Simulation summary

At the r2SCAN level, cubic K2GaBO4 in F-43m shows a V/N of 13.4 A^3/atom. At the PBE level, cubic YGe2TaO6 in Fm-3m shows a V/N of 14.4 A^3/atom. According to MACE-MPA-0 (machine-learned potential), hexagonal Y2InGaO6 in P-6m2 has a V/N of 13.7 A^3/atom. According to r2SCAN, monoclinic SnGe3Te4 in Cm ((001)-plane biaxial strain: -0.5%) has a V/N of 29.1 A^3/atom. At the PET-OMat-S (machine-learned potential) level, cubic Cs4SnS4 in P-43m shows a V/N of 40.3 A^3/atom. At the LDA level, bcc antimony shows a V/N of 26.0 A^3/atom. In experiments on Sb (R-3m), the volume is 30.20 Å³/atom (diffraction). At the PBEsol level, tetragonal Ge2ZrSnO6 in I4mm (6 GPa) shows a V/N of 12.8 A^3/atom. At the PBE+D3(BJ) level, orthorhombic CoSnH3 in Cmcm (uniaxially strained by +3% along [001]) shows a V/N of 10.2 A^3/atom.